Computed values

According to r2SCAN, baddeleyite-type NOTa (under +0.75% shear between [001] and [010]) has a calculated Eg (direct) of 2.583 eV. Experiment gives unstrained NOTa (P21/c) a smallest direct gap of 2.67 eV (powder, optical). At the PBEsol level, VAu2 (Cmcm) (-1.5% uniaxial strain along [100]) shows a magnetic moment per atom of 0.00 μ_B/atom.